Crystal, Symmetry, System, observed, Theory, Remark, Result
Ti3Ru4Ni2Al3, P3m1, -, -, PBEsol+SOC, -, average DOS within approximately ±0.4 eV of the Fermi level 0.527 states/eV per atom
orthorhombic CaAuIn, #62, -, -, DFT-r2SCAN, -, average DOS within approximately ±0.4 eV of the Fermi level 0.421 states/eV per atom
rhombohedral TiV3Te8, #166, up-up-down magnetic order, -, r²SCAN+D3(BJ), -, average DOS within approximately ±0.4 eV of the Fermi level 0.581 states/eV per atom; electron spin polarization in an energy window around E_F 11.22 %; largest single-site spin moment (m_max) 1.575 μ_B; relative energy (FM start = 0) 39.45 meV per V atom
hexagonal Laves phase PuOs2, -, +0.75% [1-100]/[11-20] shear strain, -, DFT-r2SCAN, -, average DOS within approximately ±0.4 eV of the Fermi level 1.273 states/eV per atom; electron spin polarization in an energy window around E_F 37.46 %; largest single-site spin moment (m_max) 4.571 μ_B
SbTl3, Pm-3m, -, -, DFT-HSE06, -, average DOS within approximately ±0.4 eV of the Fermi level 0.399 states/eV per atom
hexagonal Sc6IrTeSe, #190, -, -, DFT-r2SCAN, -, average DOS within approximately ±0.4 eV of the Fermi level 0.952 states/eV per atom
tetragonal WMo4Ge3, #140, -, -, DFT-PBEsol, -, average DOS within approximately ±0.4 eV of the Fermi level 0.688 states/eV per atom
orthorhombic Ag2CdSnSSe3, #38, -, -, MS0, -, average DOS within approximately ±0.4 eV of the Fermi level 0.271 states/eV per atom
orthorhombic ScAgZn6, #38, -, -, DFT-r2SCAN, -, average DOS within approximately ±0.4 eV of the Fermi level 0.381 states/eV per atom; ΔE vs. P4/mmm order 33.66 meV atom⁻¹
Ni7AgIn4, Imm2, at 7.5 GPa, -, DFT-PBEsol, -, average DOS within approximately ±0.4 eV of the Fermi level 0.652 states/eV per atom
triclinic Ag4TeSe2, #1, -, -, DFT-r2SCAN, -, average DOS within approximately ±0.4 eV of the Fermi level 0.109 states/eV per atom
Co8Mn3AlGa4, Pm-3m, -, -, DFT-PBEsol, -, average DOS within approximately ±0.4 eV of the Fermi level 0.702 states/eV per atom; electron spin polarization in an energy window around E_F 54.09 %; largest single-site spin moment (m_max) 2.683 μ_B
orthorhombic Au12Pb3Sb, #42, -, -, DFT-r2SCAN, -, average DOS within approximately ±0.4 eV of the Fermi level 0.291 states/eV per atom
cubic Ni2SiSe4, #227, -, -, DFT-r2SCAN, -, average DOS within approximately ±0.4 eV of the Fermi level 0.635 states/eV per atom
rhombohedral InGa6N4As3, #160, "under biaxial strain of +1% in the (0001) plane, other dimensions fixed", -, optPBE-vdW, -, average DOS within approximately ±0.4 eV of the Fermi level 0.107 states/eV per atom
hexagonal ZrMn6GaPb5, #187, at the lattice parameters of ZrMn6GaGe5, -, DFT-r2SCAN, -, average DOS within approximately ±0.4 eV of the Fermi level 0.352 states/eV per atom; electron spin polarization in an energy window around E_F 8.33 %; largest single-site spin moment (m_max) 2.232 μ_B
trigonal Ga5AlN3As3, #156, -, -, MS2, -, average DOS within approximately ±0.4 eV of the Fermi level 0.102 states/eV per atom
orthorhombic In3B3N4As2, #38, -, -, r²SCAN+D3(BJ), doubtful, average DOS within approximately ±0.4 eV of the Fermi level 0.173 states/eV per atom
delta-MoN, #186, P = 10 GPa, -, DFT-PBEsol, -, average DOS within approximately ±0.4 eV of the Fermi level 0.404 states/eV per atom
rhombohedral CrWN2, #160, up-up-down magnetic order, -, DFT-r2SCAN, -, average DOS within approximately ±0.4 eV of the Fermi level 0.365 states/eV per atom; electron spin polarization in an energy window around E_F -7.17 %; largest single-site spin moment (m_max) 2.901 μ_B
hexagonal Nb4TiC3, #194, -, -, vdW-DF2, -, average DOS within approximately ±0.4 eV of the Fermi level 0.675 states/eV per atom
anticotunnite Mg2Si, -, P = 12 GPa, -, DFT-HSE06, -, average DOS within approximately ±0.4 eV of the Fermi level 0.112 states/eV per atom
orthorhombic HfFePb, #62, -, -, DFT-r2SCAN, "doubtful: the average over energy may be far from the value at the Fermi level itself, and can even change the other way", average DOS within approximately ±0.4 eV of the Fermi level 0.772 states/eV per atom
monoclinic Fe10Si, #12, FM ordering, -, DFT-PBEsol, -, average DOS within approximately ±0.4 eV of the Fermi level 0.906 states/eV per atom; electron spin polarization in an energy window around E_F 23.81 %; largest single-site spin moment (m_max) 2.172 μ_B
Li2UO3, C2/m, -, -, DFT-PBEsol, doubtful, average DOS within approximately ±0.4 eV of the Fermi level 0.553 states/eV per atom; electron spin polarization in an energy window around E_F 97.44 %; largest single-site spin moment (m_max) 1.488 μ_B
trigonal TaSn3SSe7, #156, (0001) in-plane biaxial strain of +0.5%, -, DFT (LDA), -, average DOS within approximately ±0.4 eV of the Fermi level 0.229 states/eV per atom
orthorhombic URh2Si2, #69, (110) in-plane biaxial strain of +1.5%, "unstrained URh2Si2 (I4/mmm): ordered moment 1.96 μB (powder, for U, 4.2 K, neutron diffraction)", DFT-r2SCAN, -, average DOS within approximately ±0.4 eV of the Fermi level 0.580 states/eV per atom; largest single-site spin moment (m_max) 2.287 μ_B
orthorhombic TiRuSi, #62, (001) in-plane biaxial strain of -1.5%, -, DFT-r2SCAN, -, "average DOS within approximately ±0.4 eV of the Fermi level 0.457 states/eV per atom; E(ε) − E(0) 3.036 meV atom⁻¹; average in-plane normal stress (+ tensile, − compressive) -2.302 GPa"
monoclinic C10H4Sb2S2, #14, -, -, DFT (LDA), -, average DOS within approximately ±0.4 eV of the Fermi level 0.091 states/eV per atom
HfZrCu2Ga2, P-6m2, "+1% uniaxial strain along [0001], other dimensions held", -, DFT-PBEsol, -, average DOS within approximately ±0.4 eV of the Fermi level 0.670 states/eV per atom; E(ε) − E(0) 0.704 meV atom⁻¹; uniaxial stress (tension positive) 1.496 GPa
orthorhombic Hf4Pd4BiSb3, #42, at the lattice parameters of Hf4Ni4BiSb3, -, rVV10, -, average DOS within approximately ±0.4 eV of the Fermi level 0.674 states/eV per atom
ReW3Se7Te, P3m1, -, -, optB88-vdW, -, average DOS within approximately ±0.4 eV of the Fermi level 0.213 states/eV per atom